Simulation summary

| crystal | space group | system | experiment | functional | cell volume per atom [Å³ per atom] |
|---|---|---|---|---|---|
| cubic Li₃Ag | Fm3̄m | - | - | DFT-PBEsol | 16.1 |
| wurtzite InP | - | - | InP (F-43m): volume = 25.27 Å³/atom (diffraction) | PET-MAD-S 1.6 (machine-learned potential) | 25.7 |
| ScGaSb2 | P3m1 | - | - | DFT-PBEsol | 31.8 |
| WC-type NbN | - | - | volume = 10.44 Å³/atom (diffraction) | DFT (LDA) | 10.5 |
| rhombohedral Mn₃SnN | R3̄m | at 4 GPa | - | DFT-PBE | 12.2 |
| SrCd3F8 | Pm-3m | at 8 GPa | - | DFT-PBE | 13.4 |
| orthorhombic Al₂GaPAs₂ | Immm | at 2 GPa | - | SevenNet-0 (machine-learned potential) | 17.7 |
| tetragonal TlPbClI₂ | P4/mmm | at 4.5 GPa | - | DFT-PBEsol | 36.5 |
| rhombohedral PdSnSb₂ | R3m | - | - | DFT-PBE | 32.1 |
| tetragonal Mn₂AsCl | P4mm | +1.2% biaxial strain in the (001) plane | - | rev-vdW-DF2 | 20.5 |
| trigonal Sn₂PbSe₃ | P3̄m1 | - | - | DFT-PBE | 28.6 |
| orthorhombic SnSiO₄ | Pmn2₁ | -1.2% biaxial strain in the (001) plane | - | PET-MAD-S 1.6 (machine-learned potential) | 9.8 |
| trigonal GeBi₄Te₇ | P3̄m1 | - | - | rev-vdW-DF2 | 33.3 |
| tetragonal BaSr₂Nb₃O₉ | P4/mmm | +2.4% biaxial strain in the (110) plane | - | DFT-PBE | 14.1 |
| WRuIr2 | Pmm2 | - | - | DFT-PBE | 14.6 |
| monoclinic GeSi₂O₆ | C2 | - | - | PBE+D3(BJ) | 12.7 |
| rhombohedral TiVSi | R3m | at 3 GPa | - | PET-OMat-S (machine-learned potential) | 15.4 |
| orthorhombic Cd₂Zn₂TeSe₃ | Fmm2 | - | - | PET-OMat-S (machine-learned potential) | 28.1 |
| layered LiNbO₂ | - | - | volume = 9.66 Å³/atom (diffraction) | DFT-PBEsol | 9.4 |
| hexagonal LiAlPI | P6₃mc | - | - | PET-MAD-S 1.6 (machine-learned potential) | 26.4 |
| monoclinic Au₃Cd₂ | C2/m | +1% uniaxial strain along [010] | - | DFT-PBEsol | 17.9 |
| wurtzite LiCl | - | - | LiCl (Fm-3m): volume = 17.00 Å³/atom (diffraction) | DFT-PBE | 21.0 |
| trigonal SnGeSi₂S₈ | P3 | - | - | DFT-PBE | 31.9 |
| Rb2Ni2Ge2O7 | P-31m | - | - | PBE+U | 13.0 |